{"formula": "monoclinic zirconia", "sg": "P2₁/c", "case": "(010) in-plane biaxial strain of -1.5%", "xc": "LDA", "maximum first-shell bond length around zirconium [Å]": 2.204, "ε⊥ (normal to the (010) plane) [%]": 1.101}
{"formula": "CsCl-type iron monoaluminide", "xc": "r2SCAN", "net spin moment [μB per atom]": 0.90}
{"formula": "tetragonal LuTlTe₂", "sg": "I4/mcm", "xc": "PBEsol", "conduction-band effective mass [m_e]": 0.25}
{"formula": "RuNiSi2", "sg": "P21", "xc": "PBEsol", "volume [A^3/atom]": 12.0}
{"formula": "orthorhombic MnZr₂MoB₈", "sg": "Pmmm", "xc": "AM05", "density of states N(E) averaged over approximately EF ± 0.4 eV [states/eV per atom]": 0.337, "electron spin polarization in an energy window around EF [%]": 17.90, "maximum site-projected spin moment [μ_B]": 2.586}
{"formula": "orthorhombic InAl₅As₆", "sg": "Pmm2", "xc": "r2SCAN", "B0 [GPa]": 73}
{"formula": "orthorhombic TiSi₂O₆", "sg": "C222", "xc": "rigid-ion Morse (force field)", "volume [A^3/atom]": 15.5}
{"formula": "RbLaSn2O6", "sg": "P4/mmm", "case": "+0.75% biaxial strain in the (100) plane", "xc": "HSE06@PBE", "theoretical smallest direct gap [eV]": 3.357}
{"formula": "GeSb2Te4", "case": "sheet, on the lattice of SnSb2Te4", "xc": "PBE", "electron affinity (EA) [eV]": 4.39}
{"formula": "trigonal ordered BaHf₀.₅Zr₀.₅Te₃", "sg": "P3̄m1", "case": "at 1 GPa", "xc": "PET-OMat-S (machine-learned potential)", "volume [A^3/atom]": 33.8}
{"formula": "tetragonal Au₂Cu₂InBi", "sg": "I4mm", "xc": "PBEsol", "density of states N(E) averaged over approximately EF ± 0.2 eV [states/eV per atom]": 0.334}
{"formula": "Ag5NiSn2", "sg": "Pmm2", "case": "at 3 GPa", "xc": "vdW-DF2", "density of states N(E) averaged over approximately EF ± 0.2 eV [states/eV per atom]": 0.395}
{"formula": "monoclinic ordered SnS₁.₇₅Se₀.₂₅", "sg": "Cm", "case": "(100) in-plane biaxial strain of +1.5%", "xc": "PBEsol+D3(BJ)", "theoretical smallest direct gap [eV]": 1.021}
{"formula": "LiBiCl6", "sg": "R-3", "case": "+2% uniaxial strain along [0001]", "xc": "PBEsol", "volume [A^3/atom]": 24.4}
{"formula": "B4 magnesium selenide", "case": "(112̄0) in-plane biaxial strain of +4.5%", "xc": "PBEsol", "theoretical smallest direct gap [eV]": 2.063, "observed": "unstrained MgSe (zinc blende, F-43m): band gap 4.05 eV (300 K)"}
{"formula": "zirconium triselenide", "case": "nanosheet, isotropic in-plane strain of +1.6%", "xc": "optB86b-vdW", "theoretical smallest direct gap [eV]": 0.785}
{"formula": "fcc molybdenum", "xc": "PBE", "electronic DOS g(EF) [states/eV per atom]": 1.282, "avg. Fermi velocity vF [10⁵ m/s]": 5.327, "energy relative to the body-centred cubic (bcc) structure [meV per atom]": 428.4}
{"formula": "hexagonal ordered NiAs₀.₅Sb₀.₅", "sg": "P6̄m2", "case": "at 8 GPa", "xc": "PBE+D2", "density of states N(E) averaged over approximately EF ± 0.2 eV [states/eV per atom]": 0.458, "avg. Fermi velocity vF [10⁵ m/s]": 6.233}
{"formula": "monoclinic CoMnP₂O₈", "sg": "P2₁/m", "xc": "PBE+U", "maximum site-projected spin moment [μ_B]": 3.850}
{"formula": "anatase hafnium oxide", "xc": "MACE-MPA-0+D3(BJ) (machine-learned potential)", "relative energy (fluorite-type polymorph taken as zero) [meV per atom]": -9.98}
{"formula": "PtSeTe", "sg": "P3m1", "case": "at 2 GPa", "xc": "PBE+D3(BJ)", "volume [A^3/atom]": 21.1}
{"formula": "monoclinic ordered W₀.₅Mo₀.₅Se₀.₂₅S₁.₇₅", "sg": "Cm", "case": "(100) in-plane biaxial strain of +1%", "xc": "PBE+D3(BJ)", "theoretical bandgap [eV]": 0.63}
{"formula": "SiSe2", "sg": "P42/mnm", "xc": "PBEsol", "volume [A^3/atom]": 21.0, "observed": "SiSe2 (Ibam): volume 28.28 Å³/atom (diffraction)"}
{"formula": "tetragonal Bi₂TiAlO₆", "sg": "I4/m", "case": "at 12 GPa", "xc": "rSCAN", "density of states N(E) averaged over approximately EF ± 0.2 eV [states/eV per atom]": 0.325}
{"formula": "tetragonal cuprous aluminum tetrachloride", "sg": "P4̄2c", "xc": "PBEsol", "a [Å]": 5.401, "lattice constant c [Å]": 9.876, "mass per unit volume [g cm⁻³]": 2.679, "mean nearest-neighbour (NN) spacing [Å]": 2.181, "shortest Cl–neighbor distance in the first coordination shell [Å]": 2.158, "maximum first-shell bond length around chlorine [Å]": 2.297, "observed": "a = 5.43, c = 10.096 Å (single crystal, single-crystal X-ray diffraction)"}
{"formula": "CoNiSi4", "sg": "P4/mmm", "case": "-1.6% uniaxial strain along [100]", "xc": "PBEsol", "density of states N(E) averaged over approximately EF ± 0.2 eV [states/eV per atom]": 0.175, "elastic strain energy [meV per atom]": 2.642, "uniaxial stress (tension positive) [GPa]": -3.931}
{"formula": "PbSn4Se5", "sg": "I4/mmm", "case": "-0.8% biaxial strain in the (001) plane", "xc": "PBEsol", "ε⊥ (normal to the (001) plane) [%]": 0.130}
{"formula": "orthorhombic B₄NPAs₂", "sg": "Pmm2", "xc": "GFN1-xTB (tight binding)", "remark": "doubtful: the gap is so narrow that the bands may be crossed or inverted", "theoretical smallest direct gap [eV]": 0.225}
{"formula": "orthorhombic ordered Sn₀.₂₅Ge₀.₂₅Si₀.₅O₂", "sg": "Pmmm", "case": "+1% uniaxial deformation along [010]", "xc": "rigid-ion Morse (force field)", "elastic strain energy [meV per atom]": 0.957, "uniaxial stress (tension positive) [GPa]": 3.196}
{"formula": "orthorhombic lead scandium niobate", "sg": "Amm2", "case": "+1% uniaxial deformation along [100]", "xc": "PET-OMAD-S+D3(BJ) (machine-learned potential)", "elastic strain energy [meV per atom]": 0.801, "uniaxial stress (tension positive) [GPa]": 1.891}
{"formula": "trigonal Cd₃SeTe₂", "sg": "P3m1", "xc": "PBEsol", "E_form [eV atom⁻¹]": -0.43}
{"formula": "hexagonal LiC₆", "sg": "P6/mmm", "xc": "PBEsol", "density of states N(E) averaged over approximately EF ± 0.2 eV [states/eV per atom]": 0.159}